Computed values

When HgAsP (space group R3m) is calculated with hybrid DFT (HSE06), the theoretical least direct gap is 1.47 eV, the theoretical band gap with spin-orbit coupling is 0.70 eV and the theoretical least direct gap with spin-orbit coupling is 1.40 eV.

We ran hybrid DFT (HSE06) on monoclinic lithium metazirconate and found that its theoretical least direct gap is 5.52 eV and its theoretical band gap with spin-orbit coupling is 5.52 eV. Measurements on it find a smallest direct gap of 5.5 eV (powder, UV-vis diffuse reflectance).

When FeSi2O6 (space group C2/c, no. 15) is calculated with hybrid DFT (HSE06), the theoretical least direct gap is 2.89 eV.

We ran hybrid DFT (HSE06) on β-disodium disulfide (space group P63/mmc, no. 194) and found that its theoretical least direct gap is 2.34 eV and its theoretical band gap with spin-orbit coupling is 2.31 eV.

When SnAl2MgO6 (space group R3, no. 146) is calculated with hybrid DFT (HSE06), the theoretical least direct gap is 5.22 eV, the theoretical band gap with spin-orbit coupling is 5.16 eV and the theoretical least direct gap with spin-orbit coupling is 5.21 eV.

When calcium tetrafluoroborate (space group R-3, no. 148) is calculated with hybrid DFT (HSE06), the theoretical least direct gap is 11.00 eV and the theoretical band gap with spin-orbit coupling is 10.99 eV.

We ran hybrid DFT (HSE06) on NaSbBr4 (space group C2, no. 5) and found that its theoretical least direct gap is 3.07 eV, its theoretical band gap with spin-orbit coupling is 2.76 eV and its theoretical least direct gap with spin-orbit coupling is 2.92 eV.

When rubidium germanium iodide (space group P212121, no. 19) is calculated with hybrid DFT (HSE06), the theoretical least direct gap is 2.94 eV, the theoretical band gap with spin-orbit coupling is 2.66 eV and the theoretical least direct gap with spin-orbit coupling is 2.76 eV.

When MnN2F2 (space group C2/m, no. 12) is calculated with hybrid DFT (HSE06), the theoretical least direct gap is 5.26 eV.

When HfU2Tl2Te6 (space group C2/m, no. 12) is calculated with hybrid DFT (HSE06), the theoretical least direct gap is 0.86 eV.

We ran hybrid DFT (HSE06) on V3CoS6 (space group P6322, no. 182) and found that its theoretical least direct gap is 0.66 eV.

When BiCdO2Br (space group P21/m) is calculated with hybrid DFT (HSE06), the theoretical least direct gap is 3.90 eV, the theoretical band gap with spin-orbit coupling is 3.52 eV and the theoretical least direct gap with spin-orbit coupling is 3.74 eV. In experiments on BiCdO2Br (alloy, I4/mmm), the band gap is 2.76 eV (nanostructure, diffuse reflectance).

When ordered DySI0.5Cl0.5 (space group Pmm2, no. 25) is calculated with hybrid DFT (HSE06) (remark: 4f levels left out), the theoretical least direct gap is 3.54 eV, the theoretical band gap with spin-orbit coupling is 3.39 eV and the theoretical least direct gap with spin-orbit coupling is 3.39 eV.

We ran hybrid DFT (HSE06) on C10H9N3O2 (space group P21, no. 4) and found that its theoretical least direct gap is 4.68 eV and its theoretical band gap with spin-orbit coupling is 4.68 eV.

We ran hybrid DFT (HSE06) on ScAcNa2Te4 (space group P2/m, no. 10) and found that its theoretical least direct gap is 1.81 eV, its theoretical band gap with spin-orbit coupling is 1.51 eV and its theoretical least direct gap with spin-orbit coupling is 1.51 eV.

When HfMnSr2O6 (space group I4/m, no. 87) is calculated with hybrid DFT (HSE06), the theoretical least direct gap is 3.46 eV and the theoretical band gap with spin-orbit coupling is 3.45 eV.

We ran hybrid DFT (HSE06) on C10H10N4PtS4 (space group P-1, no. 2) and found that its theoretical least direct gap is 0.90 eV, its theoretical band gap with spin-orbit coupling is 0.83 eV and its theoretical least direct gap with spin-orbit coupling is 0.86 eV.

When In2CaSr2As4 (space group C2/m, no. 12) is calculated with r2SCAN+rVV10, the theoretical least direct gap is 0.64 eV.

When ordered In0.5Al0.5F2 (space group I4/mcm, no. 140) is calculated with hybrid DFT (HSE06), the theoretical least direct gap is 4.05 eV and the theoretical band gap with spin-orbit coupling is 3.70 eV.

When Tl2SbCl3F2 (space group P-1) is calculated with r2SCAN+rVV10, the theoretical least direct gap is 3.07 eV and the theoretical band gap with spin-orbit coupling is 2.82 eV.

We ran GW (G0W0@r2SCAN) on rubidium tetrachloroaurate (space group C2/c, no. 15) and found that its theoretical least direct gap is 4.38 eV, its quasiparticle weight at valence top is 0.75, its quasiparticle weight at conduction bottom is 0.78, its theoretical band gap with spin-orbit coupling is 4.24 eV and its theoretical least direct gap with spin-orbit coupling is 4.32 eV. Experiment gives it an optical gap of 2.37 eV (layered ABX4 type, monoclinic, powder absorption spectroscopy).

We ran hybrid DFT (HSE06) on AmLi2SiO4 (space group I-42m, no. 121) and found that its theoretical least direct gap is 2.25 eV.

When KNa2ScCl6 (space group R3) is calculated with hybrid DFT (HSE06), the theoretical least direct gap is 5.81 eV and the theoretical band gap with spin-orbit coupling is 5.79 eV.

We ran hybrid DFT (HSE06) on CaGeS2 (space group P21/m, no. 11) and found that its theoretical least direct gap is 1.50 eV and its theoretical band gap with spin-orbit coupling is 1.48 eV.

When C13H11N3O (space group P-1, no. 2) is calculated with hybrid DFT (HSE06), the theoretical least direct gap is 3.69 eV and the theoretical band gap with spin-orbit coupling is 3.57 eV.

We ran DFT (r2SCAN) on Zr3Tm4O12 (space group P-1, no. 2) (remark: 4f levels left out) and found that its theoretical least direct gap is 4.91 eV.

When Tl2Au2P2Se6 (space group C2/m) is calculated with hybrid DFT (HSE06), the theoretical least direct gap is 1.69 eV, the theoretical band gap with spin-orbit coupling is 1.56 eV and the theoretical least direct gap with spin-orbit coupling is 1.65 eV.

When MnSrF4 (space group Cmc21, no. 36) is calculated with r2SCAN+U, the theoretical least direct gap is 3.88 eV.

We ran GW (G0W0@r2SCAN) on strontium orthoborate (space group R-3c, no. 167) and found that its theoretical least direct gap is 7.41 eV, its quasiparticle weight at valence top is 0.80, its quasiparticle weight at conduction bottom is 0.87, its theoretical band gap with spin-orbit coupling is 7.38 eV and its theoretical least direct gap with spin-orbit coupling is 7.41 eV.

When C10H11NO3S (space group P-1, no. 2) is calculated with hybrid DFT (HSE06), the theoretical least direct gap is 4.52 eV and the theoretical band gap with spin-orbit coupling is 4.50 eV.

When ordered Na0.5Li0.5CaF3 (space group R3, no. 146) is calculated with hybrid DFT (HSE06), the theoretical least direct gap is 9.19 eV and the theoretical band gap with spin-orbit coupling is 9.18 eV.

When K2CrH2F8 (space group P21/c) is calculated with hybrid DFT (HSE06), the theoretical least direct gap is 3.49 eV.